Simulation summary

Formula & Space group & observed & Functional & Remark & Volume [Å³ per atom] \\
\hline
In2Ga2AlSb5 & C2221 & - & DFT (r2SCAN) & - & 31.5 \\
tetragonal SnSi$_{2}$ & I-4m2 & - & AM05 & - & 24.8 \\
tetragonal CoAu & P4/mmm & - & DFT-PBE & - & 14.6 \\
cubic ordered Cr$_{6}$Cd$_{0.5}$Hg$_{0.5}$Ge & Fm-3 & - & LAK & - & 13.2 \\
monoclinic ordered BiBr$_{0.5}$I$_{2.5}$ & Cm & - & PET-OMAD-S+D3(BJ) (machine-learned potential) & - & 37.0 \\
Cd2P3Cl & C2/c & Cd2P3Cl (Cc): volume 22.13 Å³/atom (diffraction) & DFT-PBE & - & 23.2 \\
rhombohedral C & R-3m & C (Fd-3m): volume 5.67 Å³/atom (293 K, diffraction) & vdW-DF-cx & - & 8.8 \\
PtS2 & P-3m1 & volume 18.26 Å³/atom (diffraction) & r2SCAN+rVV10 & doubtful: it relaxed to a cell whose proportions differ from the given one's by over 8% & 18.7 \\
tetragonal NaLaZr$_{2}$O$_{6}$ & I-42m & - & DFT-PBEsol & - & 13.5 \\
triclinic ordered Li$_{2}$VMo$_{0.5}$W$_{0.5}$O$_{4}$ & P-1 & - & DFT-PBEsol & - & 8.5 \\
tetragonal ZnAlInSe$_{4}$ & I-4 & - & PET-OMat-S+D3(BJ) (machine-learned potential) & - & 25.0 \\
tetragonal ordered In$_{0.25}$Ga$_{0.75}$Te & I-42m & - & PET-MAD-S 1.6 (machine-learned potential) & - & 30.1 \\
TlInS2-III & P63/mmc & volume 23.63 Å³/atom (diffraction) & PET-OMAD-S (machine-learned potential) & - & 23.3 \\
Fe2Co & Fmmm & - & EAM (force field) & - & 11.5 \\
tetragonal Hf$_{2}$ZrSnO$_{8}$ & I-42m & - & SevenNet-0 (machine-learned potential) & - & 11.6 \\
WMoP2I2 & Pmc21 & - & r2SCAN+D3(BJ) & - & 22.5 \\
potarite (PdHg) & - & volume 16.95 Å³/atom (diffraction) & DFT (LDA) & - & 16.5 \\
orthorhombic ordered W$_{0.5}$Mo$_{0.5}$Ge$_{0.5}$Si$_{1.5}$ & Amm2 & - & SevenNet-0 (machine-learned potential) & - & 14.1 \\
In2B2AsP3 & Fmm2 & - & DFT-PBE & - & 18.7 \\
orthorhombic SiC & Imm2 & SiC (R3m): volume 10.36 Å³/atom (diffraction) & DFT-PBE & - & 11.4 \\
Ga5NP3As & Imm2 & - & DFT-PBEsol & - & 18.5 \\
GeSiO4 & C2221 & - & DFT-PBEsol & - & 14.6 \\
rhombohedral ordered Ga$_{0.5}$Al$_{0.5}$N & R3m & - & PET-OMat-S (machine-learned potential) & - & 11.2 \\
hexagonal NiAg & P-6m2 & - & PET-OMat-S (machine-learned potential) & - & 14.3 \\